DFT results

## cesium lithium sulfate in #216
MACE-MPA-0 (machine-learned potential) results
K0: 39 GPa

## IrRbS2 in #166
r²SCAN results
density ρ: 6.712 g/cm^3
mean nearest-neighbour distance: 2.623 Å
lattice parameter a: 3.734 Å
unit-cell parameter c: 21.00 Å
average Rb-site bond length (6 nearest neighbors): 3.222 Å

## Ag6N2O6SeS in #146
PBEsol results
me*: 0.63 m0

## B2 RuV in #221, +4.5% uniaxial strain parallel to [111]
r²SCAN results
V/N: 13.5 A^3/atom
experiment: unstrained RuV (Pm-3m): volume = 13.37 Å³/atom (diffraction)

## Cu2SrO2 in #141, under uniaxial strain of +2% in the [001] direction, other dimensions fixed
HSE06 results
theoretical bandgap energy: 3.23 eV
experiment: unstrained Cu2SrO2 (I41/amd): band gap = 3.3 eV

## InBa2KBr6 in #146
r²SCAN results
V/N: 42.7 A^3/atom

## Cu2Lu2Sr2Se3S3 in #8
HSE03 results
theoretical bandgap energy: 1.91 eV

## RbNaLi2S2 in P4mm
r²SCAN results
me*: 0.40 m0

## Ga4P2AsSb in #121
PBEsol results
elastic stiffness c13: 49.96 GPa
elastic stiffness c33: 111.7 GPa
elastic stiffness c44: 54.37 GPa
Poisson's ratio (Voigt–Reuss–Hill average): 0.244
empirical-model Hv: 6.563 GPa
isotropic aggregate VP: 5.106 km/s

## RbLiSO4 in F-43m
vdW-DF2 results
remark: without LO-TO splitting
maximum zone-center phonon frequency (no LO-TO splitting): 1012 cm^-1

## GaAu2Zr in #225, at the lattice parameters of ZrCu2Ga
PBEsol results
theoretical bandgap energy: 0.00 eV

## AlIn2P3 in #156
rMGGAC results
theoretical bandgap energy: 1.99 eV

## Ti2HfS6 in #162, -0.5% isotropic strain within the (0001) plane
vdW-DF-cx results
V/N: 19.5 A^3/atom

## TaNbAsBi in #25
PET-OMAD-S (machine-learned potential) results
lowest ω_opt(Γ) (< 0 if imaginary): 41.27 cm^-1

## BaPdPbSi2 in I4mm
OFR2 results
density of states within about 0.2 eV of the Fermi energy: 0.378 states/eV per atom

## SnGe3 in Imm2
LDA results
V/N: 24.5 A^3/atom